As measured, unstrained SiC (8-layer polytype, P63mc) has a volume of 10.34 Å³/atom (diffraction). According to DFT-PBEsol, 8H-SiC (ε_biax = +1.5% in the (10-10) plane) has an atomic volume of 11 Å³/atom.